According to r2SCAN meta-GGA, HfBe2 [P6_3/mmc, #194] (nonmagnetic calculation) has a cell volume per atom of 13 Å³/atom. According to r2SCAN meta-GGA, TiWP2 [P6_3/mmc, #194] has a cell volume per atom of 15 Å³/atom. At the r2SCAN+D3 level, NaOH (caustic soda) [Ama2, #40] shows a cell volume per atom of 9 Å³/atom. When NaOH (P21/m) is measured, the volume is 10.98 Å³/atom (diffraction). At the r2SCAN+rVV10 level, La2AcAu3Sb4 [I-42d] shows a cell volume per atom of 27 Å³/atom.